We ran WC on Zn<sub>2</sub>SeTe (P3m1) and found that its mean atomic volume is 25.2 Å3/atom.
We ran AM05 on NaLiBi<sub>2</sub>Te<sub>4</sub> (I-4m2) (1/1 superlattice) (remark: doubtful: the gap is so narrow that the bands may be inverted) and found that its harmonic mean of the directional hole effective masses is 0.553 m_0.
We ran rev-vdW-DF2 on FeCoB2 (Pmma) (1 + 1 superlattice) and found that its net spin moment is 0.18 μ_B/atom.
When a 2D sheet of tungsten disulphide (bilayer, 180° twist, S above a hollow site) is calculated with revPBE, the ionization potential (IP) is 5.19 eV.
When TiPd<sub>2</sub>NiSi<sub>4</sub> (Pm) is calculated with WC (remark: doubtful: it includes the strain energy of another functional's geometry), the ΔE<sub>f</sub> is -0.49 eV per atom.
When 2H-tungsten diselenide is calculated with GW (G0W0 from LDA), the calculated band gap is 1.23 eV. Experiment gives it a band gap of 1.2 eV (2H, bulk, indirect).
When face-centered cubic platinum is calculated with TPSS, the mean atomic volume is 15.3 Å3/atom. As measured, it has a volume of 15.09 Å³/atom (diffraction).
We ran DFT (r2SCAN) on a 2D sheet of InGaS<sub>2</sub> (bilayer, 180° twist, S above a hollow site) (remark: doubtful) and found that its electron affinity χ is 4.76 eV.
We ran DFT-PBEsol on a 2D sheet of stannic oxide (remark: doubtful: it includes the strain energy of another functional's geometry) and found that its ΔE<sub>f</sub> is -1.64 eV per atom.
We ran PET-OMat-S (machine-learned potential) on Fe<sub>2</sub>Co<sub>2</sub>PdPtNi<sub>2</sub> (R3m) (2/2 superlattice) and found that its mean atomic volume is 12.5 Å3/atom.
When Ta<sub>2</sub>Nb<sub>4</sub>C<sub>3</sub>N<sub>3</sub> (Pm) (1/1 superlattice) is calculated with DFT-PBE, the average distance between N and its 6 nearest neighbours is 2.258 Å and the average distance between C and its 6 nearest neighbours is 2.248 Å.
When Ba<sub>4</sub>BiSb (P4/mmm) (2/2 superlattice) is calculated with WC, the Θ<sub>D</sub> (elastic) is 159.8 K.
We ran PW91 on NiCuAl<sub>2</sub> (P4/mmm) and found that its density of states within about 0.4 eV of the Fermi energy is 0.240 states/eV per atom.
When Fe<sub>4</sub>CoNiPt<sub>2</sub> (Pmmm) (1/1 superlattice) is calculated with DFT (LDA), the density of states within about 0.4 eV of the Fermi energy is 1.132 states/eV per atom, the spin polarization around the Fermi energy is -13.49 % and the maximum atom-resolved spin moment is 2.568 μ_B.
We ran HSE03 on a 2D sheet of Sc<sub>2</sub>SeTe<sub>2</sub> and found that its calculated minimum direct energy gap is 1.775 eV.
We ran WC on a 2D sheet of vanadium ditelluride (2L, θ = 0°, Te-over-hollow registry) and found that its maximum atom-resolved spin moment is 0.942 μ_B.